Crystal; Symmetry; System; Functional; Remark; Result; expt.
Ge2N2O; Imm2; ε_[010] = -1.5%, uniaxial; PBE; -; "lattice parameter a 3.099 Å; cell parameter along the b axis 9.189 Å; lattice constant c 4.963 Å; ρ 4.448 g/cm³; mean nearest-neighbour distance 1.806 Å; shortest center-to-vertex distance in the Ge coordination polyhedron 1.779 Å"; -
MoNbS3Se; P3m1; ε_[1-100] = -0.5%, uniaxial; PBE+D3(BJ); -; mean atomic volume 18 A^3/atom; -
LaKTe2; R-3m; -; MACE-MPA-0 (machine-learned potential); -; mean atomic volume 40 A^3/atom; volume = 38.36 Å³/atom (diffraction)
NbHfCN; R3m; -; revTPSS; -; "DOS within ~0.2 eV of EF 0.322 states/eV per atom; mean Fermi speed 6.954 10⁵ m/s"; -
FeCo3; Pm-3m; -; PW91; -; mean atomic volume 11 A^3/atom; -
Pb2FeNbO6; P4/mmm; -; PBEsol; -; total magnetic moment per atom 0.4 μ_B/atom; -
Pb4Au; Ccce; lattice parameters set to AuSn4 values; WC; -; DOS within ~0.2 eV of EF 0.457 states/eV per atom; -
BiTe; P-3m1; -1.6% biaxial strain parallel to (0001); PBE+D3(BJ); -; "lattice parameter a 4.356 Å; lattice constant c 24.25 Å; ρ 8.415 g/cm³; mean nearest-neighbour distance 3.089 Å; shortest center-to-vertex distance in the Te coordination polyhedron 3.061 Å; distance from tellurium to the furthest atom in its first coordination sphere 3.238 Å"; "unstrained BiTe (P-3m1): a = 6.47 Å (298 K); unstrained BiTe (tsumoite, hexagonal, P-3m1): density = 8.16 g/cm³"
PdNi; Pm-3m; -; LDA; doubtful; mean atomic volume 12 A^3/atom; -
InB3N4; Imm2; -; PET-MAD-S 1.6 (machine-learned potential); doubtful: it includes the strain energy of another functional's geometry; heat of formation -0.2 eV per atom; -
Sn2Sb2Se5; Cm; -; WC; doubtful: it includes the strain energy of another functional's geometry; heat of formation -0.3 eV per atom; Sn2Sb2Se5 (phase not stated): formation enthalpy = -0.3899 eV/atom (298 K, EMF)
Hg2Zn2S3Se; P3m1; -; Stillinger-Weber (force field); -; mean atomic volume 23 A^3/atom; -
MnTi3; Pm-3m; -; AM05; doubtful: the cell is unstable against strain in DFT; "elastic tensor component C11 94.18 GPa; elastic tensor component C12 114.7 GPa; elastic tensor component C44 33.99 GPa"; -
Ir3LaGe2; P6/mmm; ε_[1-100] = +3%, uniaxial; r2SCAN; -; lowest optical phonon frequency at Γ (imaginary shown as negative) 47.92 cm⁻¹; -
NbTaVC3; P-3m1; ordered P-3m1 structure with 0% unlike-atom pairs; r2SCAN; -; "ρ 9.530 g/cm³; mean nearest-neighbour distance 2.178 Å; lattice parameter a 3.103 Å; lattice constant c 15.08 Å"; -
delta-MoN; P63mc; shear strain of +4.5% between the [0001] and [1-100] directions; PBEsol; -; computed bandgap energy 0.0 eV; unstrained MoN (hexagonal, ordered, P63mc): band gap = 0 eV (a metal, no gap)
ordered HgS0.25Se0.75; P3m1; +1.2% biaxial strain parallel to (0001); r2SCAN; -; mean atomic volume 29 A^3/atom; -
FeCa2Rb2O4; C2/m; -; r2SCAN; -; total magnetic moment per atom 0.4 μ_B/atom; -
TaAlBa2O6; Fm-3m; -; vdW-DF-C09; doubtful; hole eff. mass (directional harmonic avg.) 1.138 mₑ; -
CoBr2; -; two-dimensional crystal; PBE; "not the ground state; doubtful"; total magnetic moment per atom 0.3 μ_B/atom; -
GaAgOTe; R3m; at 8 gigapascals; PBEsol; -; DOS within ~0.2 eV of EF 0.360 states/eV per atom; -
SiO2; P1; -; PBEsol; -; "lattice parameter a 4.938 Å; cell parameter along the b axis 7.111 Å; lattice constant c 7.119 Å; ρ 1.927 g/cm³; mean nearest-neighbour distance 1.622 Å; min. NN distance for Si 1.611 Å"; density = 2.281 g/cm³ (α-tridymite, triclinic (pseudo-orthorhombic))
NbTa2TiC4; C2/m; -; revTPSS; -; DOS within ~0.2 eV of EF 0.324 states/eV per atom; -
Al9Ni3Er; R32; -; PBE; -; heat of formation -0.5 eV per atom; -
cubic ZrBaO3; -; -; PBEsol; -; lowest optical phonon frequency at Γ (imaginary shown as negative) 88.52 cm⁻¹; -
Mn2CuAsSe4; Cm; +2% (001) biaxial strain, out-of-plane dimension fixed; PBEsol; -; "mean nearest-neighbour distance 2.425 Å; shortest center-to-vertex distance in the Mn coordination polyhedron 2.426 Å; distance from manganese to the furthest atom in its first coordination sphere 2.551 Å"; -
Ni3Co3FePt; P4mm; -0.5% biaxial strain parallel to (001); PET-OMat-S (machine-learned potential); -; mean atomic volume 12 A^3/atom; -
GaTe; -; two-dimensional crystal, lattice parameters set to GaSe values; r2SCAN; -; ionization energy 4.7 eV; -
MnTe; P63/mmc; -1.5% biaxial strain parallel to (0001); PBE; -; total magnetic moment per atom 0.0 μ_B/atom; -
Ba4Hf3ZrS12; P-1; -3% uniaxial strain along [001], other dimensions held; HSE06@PBE; -; computed bandgap energy 2.1 eV; -
NbInO4; Cmmm; +3.6% biaxial strain parallel to (010); PBEsol; -; mean atomic volume 13 A^3/atom; unstrained NbInO4 (P2/c): volume = 11.96 Å³/atom (diffraction)
ZrNb3N4; C2/m; -; LDA; -; mean atomic volume 11 A^3/atom; -